Calculated properties

| Crystal | Space group | Functional | Result | experimental value |
|---|---|---|---|---|
| Rb₂Bi(IO₃)₅ | Aem2, No. 39 | r²SCAN | electron density-of-states effective mass 3.0 m₀; effective density of states at the conduction band edge at 300 K 1.3e+20 cm⁻³; energy difference between the first and second conduction bands 0.01 eV; hole mass 3.1 m₀; m*_DOS,h 2.7 m₀; hole effective density of states (Nv) at 300 K 1.1e+20 cm⁻³ | - |
| ZrP2Se7 | Fddd | r²SCAN+rVV10 | electron density-of-states effective mass 2.5 m₀; effective density of states at the conduction band edge at 300 K 1e+20 cm⁻³; energy difference between the first and second conduction bands 0.00 eV; hole mass 1.4 m₀; m*_DOS,h 1.8 m₀; hole effective density of states (Nv) at 300 K 6.3e+19 cm⁻³ | - |
| BiTi₂TaO₈ | C2/m, No. 12 | r²SCAN | electron density-of-states effective mass 3.6 m₀; effective density of states at the conduction band edge at 300 K 1.7e+20 cm⁻³; energy difference between the first and second conduction bands 0.07 eV; hole mass 0.71 m₀; m*_DOS,h 1.6 m₀; hole effective density of states (Nv) at 300 K 5e+19 cm⁻³ | - |
| SrYbF₅ | C2/c, No. 15 | r²SCAN | electron density-of-states effective mass 40 m₀; effective density of states at the conduction band edge at 300 K 6.4e+21 cm⁻³; separation between the lowest conduction band and the next one of the same spin 0.00 eV; m*_DOS,h 31 m₀; hole effective density of states (Nv) at 300 K 4.4e+21 cm⁻³; separation of the two highest valence bands in the VBM spin channel 0.00 eV | - |
| HgAl2Te4 | I-4 | r²SCAN+rVV10 | electron density-of-states effective mass 0.35 m₀; effective density of states at the conduction band edge at 300 K 5.3e+18 cm⁻³; energy difference between the first and second conduction bands 0.91 eV; hole mass 0.64 m₀; m*_DOS,h 1.4 m₀; hole effective density of states (Nv) at 300 K 4.1e+19 cm⁻³ | - |
| AgReO₂F₄ | P4̄2₁m, No. 113 | r²SCAN+rVV10 | electron density-of-states effective mass 18 m₀; effective density of states at the conduction band edge at 300 K 2e+21 cm⁻³; energy difference between the first and second conduction bands 0.00 eV; hole mass 7.8 m₀; m*_DOS,h 17 m₀; hole effective density of states (Nv) at 300 K 1.7e+21 cm⁻³ | - |
| Na₃CePr₂S₆ | C2/m, No. 12 | r²SCAN+rVV10 | electron density-of-states effective mass 0.98 m₀; effective density of states at the conduction band edge at 300 K 2.4e+19 cm⁻³; separation between the lowest conduction band and the next one of the same spin 0.22 eV; energy separation to the opposite-spin conduction band minimum 0.06 eV; m*_DOS,h 19 m₀; hole effective density of states (Nv) at 300 K 2.1e+21 cm⁻³ | - |
| C₈H₂₀Br₂CoN₄O₄ | P2₁/c, No. 14 | r²SCAN+rVV10 | electron density-of-states effective mass 16 m₀; effective density of states at the conduction band edge at 300 K 1.6e+21 cm⁻³; separation between the lowest conduction band and the next one of the same spin 1.32 eV; m*_DOS,h 20 m₀; hole effective density of states (Nv) at 300 K 2.2e+21 cm⁻³; separation of the two highest valence bands in the VBM spin channel 0.00 eV | - |
| Cs₄ZnBi₂ | C222₁, No. 20 | r²SCAN+rVV10 | electron density-of-states effective mass 0.21 m₀; effective density of states at the conduction band edge at 300 K 2.4e+18 cm⁻³; energy difference between the first and second conduction bands 0.65 eV; hole mass 0.69 m₀; m*_DOS,h 1.1 m₀; hole effective density of states (Nv) at 300 K 2.7e+19 cm⁻³ | - |
| Na2RuCl6 | P21/c | r²SCAN | electron density-of-states effective mass 19 m₀; effective density of states at the conduction band edge at 300 K 2e+21 cm⁻³; separation between the lowest conduction band and the next one of the same spin 0.00 eV; hole mass 9.2 m₀; m*_DOS,h 9.0 m₀; hole effective density of states (Nv) at 300 K 6.8e+20 cm⁻³ | - |
| NaCuHg₂F₈ | Cmmm, No. 65 | r²SCAN | electron density-of-states effective mass 6.8 m₀; effective density of states at the conduction band edge at 300 K 4.4e+20 cm⁻³; separation between the lowest conduction band and the next one of the same spin 0.28 eV; hole mass 6.3 m₀; m*_DOS,h 9.7 m₀; hole effective density of states (Nv) at 300 K 7.6e+20 cm⁻³ | - |
| Tl₂U₃O₈(TeO₃)₂ | P1̄, No. 2 | r²SCAN | electron density-of-states effective mass 23 m₀; effective density of states at the conduction band edge at 300 K 2.7e+21 cm⁻³; energy difference between the first and second conduction bands 0.00 eV; hole mass 9.0 m₀; m*_DOS,h 8.5 m₀; hole effective density of states (Nv) at 300 K 6.2e+20 cm⁻³ | - |
| CdZnS₂ | R3m, No. 160 | r²SCAN | electron density-of-states effective mass 0.18 m₀; effective density of states at the conduction band edge at 300 K 1.9e+18 cm⁻³; energy difference between the first and second conduction bands 1.71 eV; hole mass 0.79 m₀; m*_DOS,h 1.8 m₀; hole effective density of states (Nv) at 300 K 5.9e+19 cm⁻³ | - |
| 2H-MoSe₂ | - | r²SCAN+rVV10 | electron density-of-states effective mass 2.0 m₀; effective density of states at the conduction band edge at 300 K 7.2e+19 cm⁻³; energy difference between the first and second conduction bands 0.50 eV; hole mass 0.93 m₀; m*_DOS,h 0.92 m₀; hole effective density of states (Nv) at 300 K 2.2e+19 cm⁻³ | MoSe2 (P63/mmc): hole mass = 0.6 m_e (monolayer, 80 K, micro-ARPES) |
| Ca2RhRuO6 | P21/c | r²SCAN | electron density-of-states effective mass 0.94 m₀; effective density of states at the conduction band edge at 300 K 2.3e+19 cm⁻³; separation between the lowest conduction band and the next one of the same spin 0.00 eV; energy separation to the opposite-spin conduction band minimum 1.10 eV; hole mass 2.5 m₀; m*_DOS,h 4.1 m₀ | - |
| K3La2PuS6 | C2/m | r²SCAN+rVV10 | electron density-of-states effective mass 11 m₀; effective density of states at the conduction band edge at 300 K 9e+20 cm⁻³; separation between the lowest conduction band and the next one of the same spin 0.07 eV; energy separation to the opposite-spin conduction band minimum 0.55 eV; m*_DOS,h 16 m₀; hole effective density of states (Nv) at 300 K 1.6e+21 cm⁻³ | - |